DFT results

With B1WC, we obtain for TlAl₃P₄ (space group P3m1) a theoretical band gap of 1.7 eV.
Calculations on AlTi (space group Cmme) with HSE06 hybrid DFT yield a theoretical band gap of 0.0 eV. When AlTi (P4/mmm) is measured, the band gap is 0 eV (metallic, no gap).
With DFT-LDA, we obtain for ZnHg4S2Te3 (space group R3m) a theoretical band gap of 0.0 eV.
Calculations on ordered Zn₀.₇₅Cd₀.₂₅S₀.₂₅Se₀.₅Te₀.₂₅ (space group Pm) with LC-ωPBE yield a theoretical band gap of 6.2 eV.
With HSE06 hybrid DFT, we obtain for HfCoV2Ge2 (space group I4mm) a theoretical band gap of 0.0 eV.
Calculations on ordered ZrS₁.₅Te₀.₅ (space group P3m1) (biaxially strained by +0.5% in the (0001) plane) with HSE06 hybrid DFT yield a theoretical band gap of 0.0 eV.
Calculations on chlorine (space group P2₁/c) (4.5 GPa) with HSE06+D3 yield a theoretical band gap of 4.0 eV.
Calculations on silver aluminum sulfide (space group P3m1) (biaxially strained by +3% in the (0001) plane) with WC yield a theoretical band gap of 1.7 eV. In experiments on unstrained AgAlS2 (chalcopyrite, I-42d), the band gap is 3.13 eV.
With DD-r2SCANH, we obtain for CaMgGe (space group F-43m) a theoretical band gap of 1.2 eV.
Calculations on K₂PtS₂ (space group Immm) with HSE06 hybrid DFT yield a theoretical band gap of 2.4 eV.
With HSE06 hybrid DFT, we obtain for stannite Ag₂CdGeSe₄ a theoretical band gap of 0.9 eV.
With DFT (PBEsol), we obtain for A15 V₃Al a theoretical band gap of 0.0 eV. As measured, it has a band gap of 0 eV (A15, a metal, no gap).
With HSE06 hybrid DFT, we obtain for In₂SiO₅ (space group Cmcm) a theoretical band gap of 3.4 eV.
With SG4, we obtain for Cs2RbMg3H9 (space group R-3m) (-3% uniaxial strain along [11-20], other dimensions held) a theoretical band gap of 2.7 eV.
Calculations on Ca₂BiSb₂ (space group Immm) (biaxially strained by +1.2% in the (100) plane) with DFT (PBEsol) yield a theoretical band gap of 0.0 eV.
Calculations on HgMg3S2Te2 (space group P3m1) with DFT (PBEsol) yield a theoretical band gap of 0.5 eV.